Formula  Space group  System  measured  Method  Remark  Result
(111) CaY2Te2Se2 surface  P2/m  terminated by Se over CaY2Te2  -  r²SCAN+rVV10  -  azimuthally averaged tensile surface stress 0.6 N/m
pyrite-type platinum diarsenide  -  Pt-site vacancy  -  r²SCAN with HSE06 band edges  further charges may be stable  acceptor level (-/0) above E_v 0.06 eV; acceptor level (-/0) below E_c 0.55 eV; double acceptor level (2-/-) above E_v 0.24 eV; double acceptor level (2-/-) below E_c 0.37 eV; triple acceptor level (3-/2-) above E_v 0.35 eV; triple acceptor level (3-/2-) below E_c 0.26 eV
(10-11) EuAg5 surface  P6/mmm  terminated by EuAg2 over Ag  -  r2SCAN  -  work function 3.13 eV
BaBe2Si2O7  Pmn21  La-for-Ba substitution  -  r²SCAN with HSE06 band edges  further charges may be stable  number of unpaired electrons (q = +1) 0.00; number of unpaired electrons (q = 0) 1
CuGa2O(SeO3)3  Pmna  -  volume 13.09 Å³/atom (173 K, diffraction)  r2SCAN  -  average volume per atom 13.2 Å³/atom
lanthanum aluminate (LaAlO3)  Cmcm  F-for-O substitution, Wyckoff site 8f, x = 0, y = 0.31, z = 0.09  -  r²SCAN with HSE06 band edges  further charges may be stable  transition level (-/+) above E_v 5.23 eV; transition level (-/+) below E_c 0.85 eV
ordered Hg0.25Cd0.75S  P-43m  Li-for-Cd substitution, in the growth regime where the defect forms most readily  -  r²SCAN+rVV10 with HSE06 band edges  -  defect formation energy at the valence band maximum (q = +1) 0.62 eV; defect formation energy at the valence band maximum (q = -1) 1.29 eV
(10-2) chondrodite Mg5Si2O8F2 surface  -  terminated by Mg over F and O, from the bulk band edges  -  r2SCAN  -  IP 5.89 eV
Ti2Pt2SnSi  Pm  B-for-Si substitution, Wyckoff site 1a, x = 0.25, y = 0, z = 0.24  -  HSE06  -  donor level (0/+) above E_v 0.12 eV; donor level (0/+) below E_c 1.32 eV; acceptor level (-/0) above E_v 0.13 eV; acceptor level (-/0) below E_c 1.30 eV
silver dichromate (Ag2Cr2O7)  P-1  (10-1) surface, terminated by O (out of CrO) over O, O, Cr (out of CrO) and CrO, from the bulk band edges  -  r2SCAN  -  EA 6.02 eV
TbPt2Sn  P63/mmc  (0001) surface, ending in Pt over Sn and, on the other side, ending in Tb over Pt  -  r2SCAN  -  averaged surface energy E_surf 1.42 J m⁻²; mean direction-averaged surface stress (tensile positive) 0.3 N/m
(11-1) BaAuSbTe3 surface  P21/m  terminated by 2 Te over Au, from the bulk band edges  -  HSE06  -  EA 4.07 eV